Computed values

According to r2SCAN, TmTlTe₂ in R3̄m has a modulus of elasticity in shear of 22 GPa and a modulus of elasticity of 54 GPa.
At the r2SCAN level, SnBeAsP in Cc (carriers: electrons, per-atom: 0.05) shows a r2SCAN superconducting T_c for n-type doping of 0.05 electrons/atom of 2.1 K, a superconducting T_c from an anisotropic r2SCAN calculation with 0.05 extra electrons/atom of 2.0 K, a r2SCAN λ_ep at 0.05 e⁻/atom doping of 0.51 and a r2SCAN logarithmically averaged phonon energy ħω_log with 0.05 added electrons per atom of 16.2 meV.
According to r2SCAN, Bi₂₄Sb₂O₄₁ in P222 (remark: without LO-TO splitting) has a highest Γ-point phonon frequency of 716 cm-1.
According to HSE06, SnLa₂Te in I4₁/amd has a calculated VBM–CBM gap of 0.00 eV.
According to phonons alone in r²SCAN, at 300 K, Sc2Ir3Al in Cmmm has a r2SCAN electron mean free path at 300 K of 150.9 nm.
According to r2SCAN, PbFCl-type LaSeF has a calculated VBM–CBM gap of 1.65 eV. Experiment gives it a band gap of 2.3 eV (powder, diffuse reflectance).
According to r2SCAN, the rhombohedral LaOF (0001) surface in R3̄m has an E_vac − E_VBM of 6.00 eV.
At the r2SCAN level, In₁₇Tl₂ in R3̄m shows a formation energy from the elements of 0.02 eV per atom.